hexagonal AlGaSe2 (space group P-6m2) | r2SCAN+D3(BJ) | theoretical bandgap 1.46 eV
rhombohedral KLu2NbO6 (space group R3) | GGA-PBEsol (remark: without LO-TO splitting) | highest optical phonon frequency at Γ 689 cm-1
tetragonal AuCCuSc2 (space group P4/mmm), at 4 GPa | r2SCAN+rVV10 | DOS within ~0.2 eV of E_F 0.486 states/eV per atom
orthorhombic Cd3Se2Te (space group Imm2) | HSE (remark: without LO-TO splitting) | highest optical phonon frequency at Γ 182 cm-1
orthorhombic Ir2RuW (space group Ama2) | r2SCAN+D3(BJ)-ATM (remark: doubtful) | DOS within ~0.2 eV of E_F 0.372 states/eV per atom
rhombohedral Cd3Mg2Te5 (space group R3m) | HLE17 | theoretical minimum direct energy gap 1.843 eV [expt.: Cd0.6Mg0.4Te (alloy, F-43m): band gap = 2.35 eV (film, 5 K)]
akimotoite (MgSiO3) (space group R-3) | vdW-DF2 | heat of formation -2.93 eV atom⁻¹ [expt.: formation enthalpy = -1486.6 kJ/mol, or -3.0815 eV/atom (ilmenite, 298 K)]
In4AuSb5 (space group Imm2), on the lattice of In4GaSb5 | r²SCAN (remark: without LO-TO splitting) | highest optical phonon frequency at Γ 171 cm-1
Na3PS4 (space group Pmn21) | GGA-PBEsol | Γ-point frequency of the computational cell's topmost phonon branch 555.3 cm-1
Ag3PdNi (space group P2/m), at 8 GPa | HSE12 (remark: doubtful: the cell isn't fully relaxed) | DOS within ~0.2 eV of E_F 0.215 states/eV per atom | spin polarization near the Fermi level 0.03 % | maximum atom-resolved spin moment 1.019 μB
trigonal Ge6SiSn (space group P3m1) | r2SCAN-L | theoretical bandgap 0.00 eV
orthorhombic AlMo2Ti (space group Ama2) | EAM (force field) (remark: without LO-TO splitting) | highest optical phonon frequency at Γ 374 cm-1
tetragonal CSi7 (space group I-42m), at 2.5 GPa | r²SCAN | mean atomic volume 16.8 A^3/atom
SbPO2F6 (space group P-1) | SevenNet-l3i5+D3(BJ) (machine-learned potential) | incompressibility 12 GPa
orthorhombic O5SeY2 (space group Aem2) | r2SCAN+D3(BJ) (remark: without LO-TO splitting) | highest optical phonon frequency at Γ 833 cm-1
tetragonal CaNiP2Pd (space group I-4m2), +3.6% uniaxial deformation along [001] | r²SCAN | DOS within ~0.2 eV of E_F 0.469 states/eV per atom | E_strained − E_unstrained 10.27 meV/atom | axial stress under uniaxial loading (tensile positive) 5.652 GPa
cubic F6MoNaTl2 (space group Fm-3m) | BLYP | maximum atom-resolved spin moment 2.472 μB
rhombohedral CdS7Zn6 (space group R3m), [11-20], [0001] shear strain component = +5.4% | PET-OMat-S (machine-learned potential) | lowest ω_opt(Γ) (< 0 if imaginary) 30.35 cm-1
MnIn (space group P6/mmm) | PBEsol+SOC | magnetization M 1.58 μB/atom
tetragonal CaHfP (space group P4/nmm) | HSE | DOS within ~0.2 eV of E_F 0.218 states/eV per atom
tetragonal AgGa2LiS4 (space group I-42m), under biaxial strain of -1.2% in the (001) plane | evGW0@r2SCAN | theoretical minimum direct energy gap 3.122 eV
LaGaAl (space group P-6m2) | GGA-PBEsol | DOS within ~0.2 eV of E_F 0.646 states/eV per atom | average v_F 4.063 10⁵ m/s | Hill-averaged shear modulus G_H 51.41 GPa | Young's modulus E in the Hill approximation 123.4 GPa | C11 155.6 GPa | C12 39.21 GPa
tetragonal LiNaSc2Se4 (space group I-4) | GGA-PBEsol | theoretical bandgap 2.43 eV
LuCuO2 (space group R-3m) | HSE | lowest ω_opt(Γ) (< 0 if imaginary) 114.8 cm-1